Computed values

Compound; Space group; Case; Theory; Remark; Highest-frequency Γ mode without LO–TO splitting [cm⁻¹]; experiment
C1 S14; R-3m, no. 166; at p = 1.5 GPa; r²SCAN+D3(BJ); without LO-TO splitting; 1551; -
CuCNTe; R3m; -; LDA; without LO-TO splitting; 2177; -
O2 Rb1 Sc1; P63/mmc, no. 194; -; PET-OMAD-S (machine-learned potential); without LO-TO splitting; 594; -
Au1 Pt1 Rh1 Zr1; Pmmm, no. 47; -; r²SCAN; without LO-TO splitting; 189; -
B1 C1 Na1; P63/mmc, no. 194; biaxially strained by -1.5% in the (0001) plane; r²SCAN+D3(BJ)-ATM; without LO-TO splitting; 1150; -
As1 Bi1 Se1; C2/m, no. 12; -; r²SCAN+D3(BJ); without LO-TO splitting; 224; -
Sc2 Sn1 Te1; R3m, no. 160; -; PET-MAD-S 1.6 (machine-learned potential); without LO-TO splitting; 223; -
ordered K0.5Na0.5BaBr3; R3, no. 146; (0001) in-plane biaxial strain of +1.5%, no out-of-plane cell relaxation; r²SCAN; without LO-TO splitting; 127; -
Ge4 Mg1 O9; C2, no. 5; -; MACE-MPA-0 (machine-learned potential); without LO-TO splitting; 856; -
Cd2 S3 Se3 Zn4; P3m1, no. 156; biaxially strained by -0.5% in the (10-10) plane; PET-OMAD-S (machine-learned potential); without LO-TO splitting; 323; -
MoSi2-type Cr2Al; -; biaxially strained by +1.6% in the (110) plane; r²SCAN; without LO-TO splitting; 397; -
Cu4 Ni1; I4/m, no. 87; biaxially strained by +2.4% in the (001) plane; LDA; without LO-TO splitting; 247; -
CuS; P63mc; -2.4% biaxial strain in the (0001) plane; PET-OMat-S (machine-learned potential); without LO-TO splitting; 317; CuS (P63/mmc): highest zone-centre phonon = 475 cm⁻¹ (film, Raman spectroscopy)
Li1 P3 Si2; Imm2, no. 44; +2.25% shear deformation between [001] and [100]; SevenNet-l3i5 (machine-learned potential); without LO-TO splitting; 489; -
wurtzite-derived Mg2PN3; -; biaxially strained by +2% in the (100) plane; PBEsol; without LO-TO splitting; 972; -
Al2B3N5; Imm2; at 6 GPa; PBEsol; without LO-TO splitting; 1057; -
B1 Cl2 O3 Rb1 Zn2; R32, no. 155; -; r²SCAN+D4; without LO-TO splitting; 1267; -
Au1 Li2 Na1 O1; P4/mmm, no. 123; -; MACE-MPA-0 (machine-learned potential); without LO-TO splitting; 479; -
In2 S1 Sn1 Te2; P3m1, no. 156; -; LDA; without LO-TO splitting; 163; -
Bi2 S6 Sr1; P-31m, no. 162; +2% [1-100] uniaxial strain; r²SCAN; without LO-TO splitting; 301; -
LaScGa2; P4/mmm; -0.5% uniaxial strain along [001]; r²SCAN; without LO-TO splitting; 202; -
Bi1 K1 La1 Rb1 Se4; P2/m, no. 10; -; PBEsol; without LO-TO splitting; 166; -
ordered CdS0.5Se0.5; I41/amd, no. 141; at p = 2 GPa; PET-MAD-S 1.6 (machine-learned potential); without LO-TO splitting; 262; -
Ge3 Y1; Cmcm, no. 63; under uniaxial strain of +2% in the [010] direction, other dimensions fixed; CHGNet 0.3.0 (machine-learned potential); without LO-TO splitting; 183; -
NbW2Ir3; P4/mmm; -; PBEsol; without LO-TO splitting; 219; -
Se4 Sn3 Zn1; Amm2, no. 38; keeping the Cd3ZnSe4 lattice; PET-OMat-S (machine-learned potential); without LO-TO splitting; 215; -
ZrMoSe3Te; P3m1; at 4 GPa; rVV10; without LO-TO splitting; 319; -
Ge2 Ni3 Pt1; P4mm, no. 99; -; PBEsol; without LO-TO splitting; 309; -
ordered In0.2Ga0.6Al0.2P; R3m, no. 160; keeping the InGa3AlAs5 lattice; r²SCAN; without LO-TO splitting; 401; -
Cu1 K4 P2 S8; P-1, no. 2; -; HSE06; without LO-TO splitting; 602; -
In5GaP5As; P3m1; +1% biaxial strain in the (11-20) plane; r²SCAN; without LO-TO splitting; 354; -
S2 Se4 Zr3; R3, no. 146; under uniaxial strain of +2% in the [0001] direction, other dimensions fixed; rVV10; without LO-TO splitting; 288; -